When VW3N4 (Amm2) is calculated with DFT-r2SCAN, the electron-phonon coupling parameter is 0.881 and the conduction-electron mean free path at 300 K is 3.419 nm.
When Mo4Rh3Pt (Fmm2) is calculated with DFT-r2SCAN, the electron-phonon coupling parameter is 0.446 and the conduction-electron mean free path at 300 K is 7.412 nm.
When PdPtSi2 (Pmc21) is calculated with DFT-r2SCAN, the electron-phonon coupling parameter is 0.410 and the conduction-electron mean free path at 300 K is 8.089 nm.
When Ta3MoSnP3 (Amm2) (on the lattice of Ta3MoAsP3) is calculated with DFT-PBEsol, the electron-phonon coupling parameter is 0.343 and the conduction-electron mean free path at 300 K is 4.569 nm.
When HfRe (Pm-3m) is calculated with DFT-PBEsol, the electron-phonon coupling parameter is 0.271 and the conduction-electron mean free path at 300 K is 15.43 nm.
We ran DFT-r2SCAN on TaWMo2P4 (Pmm2) and found that its electron-phonon coupling parameter is 0.312 and its conduction-electron mean free path at 300 K is 7.439 nm.
We ran DFT-r2SCAN on CaLaCd2 (Fm-3m) and found that its electron-phonon coupling parameter is 0.525 and its conduction-electron mean free path at 300 K is 5.152 nm.
We ran DFT-r2SCAN on BaCd4La (F-43m) and found that its electron-phonon coupling parameter is 0.574 and its conduction-electron mean free path at 300 K is 4.214 nm.
We ran DFT-PBEsol on NbMo2 (Cmmm) (on the lattice of WMo2) and found that its electron-phonon coupling parameter is 0.280 and its conduction-electron mean free path at 300 K is 17.53 nm.
We ran DFT-PBEsol on Ti3HfC2N2 (Cmmm) (on the lattice of Ti3NbC2N2) and found that its electron-phonon coupling parameter is 0.479 and its conduction-electron mean free path at 300 K is 7.030 nm.
We ran DFT-r2SCAN on orthorhombic osmium diboride (at 6 GPa) and found that its electron-phonon coupling parameter is 0.473 and its conduction-electron mean free path at 300 K is 7.172 nm. In experiments on OsB2 (Pmmn) at ambient pressure, the electron–phonon coupling constant is 0.5 (by McMillan's formula, inverted McMillan formula).
We ran DFT-r2SCAN on Mg2AuCu (Fm-3m) and found that its electron-phonon coupling parameter is 0.327 and its conduction-electron mean free path at 300 K is 18.42 nm.
We ran DFT-r2SCAN on Zr6AuAg (Pm-3) and found that its electron-phonon coupling parameter is 0.729 and its conduction-electron mean free path at 300 K is 2.619 nm.
When Ti2TaGe (Fm-3m) is calculated with DFT-r2SCAN, the electron-phonon coupling parameter is 0.452 and the conduction-electron mean free path at 300 K is 3.641 nm.
When W7Ge (Pm-3) (on the lattice of V7Ge) is calculated with DFT-r2SCAN, the electron-phonon coupling parameter is 0.500 and the conduction-electron mean free path at 300 K is 6.331 nm.
We ran DFT-r2SCAN on BaCdAl2Si (Imm2) and found that its electron-phonon coupling parameter is 0.360 and its conduction-electron mean free path at 300 K is 9.216 nm.